First-principles data

At the DFT-PBEsol level, Fe5Co4Pd [P4/mmm] shows a total magnetic moment per atom of 2.1 μB/atom. According to MACE-MPA-0 (machine-learned potential), VTaN2 [P-6] has a volume of 10 Å^3/atom. At the DFT-PBE level, Sn2CdMgSe4 [Cmmm] (under uniaxial strain of -0.8% in the [001] direction) shows a longest Mg–neighbour distance in the first coordination sphere of 2.876 angstrom and a mean ε_trans of 0.254 %. At the MACE-MPA-0 (machine-learned potential) level, W2HfN3 [P-3m1] (pressurized to 4 GPa) (remark: doubtful: it relaxed to a cell whose proportions differ from the given one's by over 8%) shows a volume of 11 Å^3/atom. At the DFT-PBE level, Al3CuPtIr [Pmmm] shows a computed E_g of 0.0 eV. At the SevenNet-l3i5 (machine-learned potential) level, Al2GaAs3 [I-4m2] shows a softest optical mode frequency at q = 0 (negative if unstable) of 82.95 cm⁻¹. According to DFT-PBEsol, AlInO3 [Pm-3m] has a volume of 10 Å^3/atom. According to optB88-vdW, ruthenium metal (Ru) [Fm-3m] has a volume of 14 Å^3/atom. In the lab, Ru (P63/mmc) shows a volume of 13.55 Å³/atom (diffraction). According to DFT-PBE, Ti4Ni4Ge7 [I4/mmm] has a computed k-mesh bandgap (can be wider than the actual bandgap, values under 0.1 eV given as 0) of 0.00 eV. At the DFT-PBE level, Zr2SrBaO6 [P4/mmm] (ordered P4/mmm structure with 67% unlike-atom pairs) (remark: doubtful: the cells may differ in a second way, such as a distortion that only some of them made, so their differences needn't come from the stated change) shows a calculated density of 5.619 g/cm3 and a mean nearest-neighbor separation of 2.275 angstrom. According to PW91, antifluorite sodium selenide has a volume of 27 Å^3/atom. When it is measured, the volume is 26.31 Å³/atom (diffraction). At the DFT-PBE level, Ni2SrAs2 [I4/mmm] (under biaxial strain of +1.2% in the (001) plane) shows a unit cell dimension a of 4.208 angstrom, a unit cell dimension c of 10.36 angstrom, a calculated density of 6.427 g/cm3, a mean nearest-neighbor separation of 2.576 angstrom, a shortest bond length from Ni to its first coordination sphere of 2.392 angstrom and a longest Ni–neighbour distance in the first coordination sphere of 2.392 angstrom. In the lab, unstrained Ni2SrAs2 (ThCr2Si2-type collapsed tetragonal, I4/mmm) shows a = 4.148, c = 10.231 Å (single crystal, 300 K, single-crystal XRD). At the DFT-PBE level, Cd3S2Se [P-3m1] (remark: doubtful) shows an average DOS within approximately ±0.2 eV of the Fermi level of 0.089 states/eV per atom. At the DFT-PBE level, MgLiC12 [P6/mmm] shows a bulk modulus B_0 of 159 GPa. At the vdW-DF-C09 level, TiWO4 [Cmmm] shows a computed E_g of 0.0 eV. According to PET-OMat-S (machine-learned potential), CrVO4-type PVO4 [Cmcm] (remark: not the ground state) has a volume of 11 Å^3/atom. In experiments on PVO4 (Cmcm), the volume is 10.65 Å³/atom (diffraction).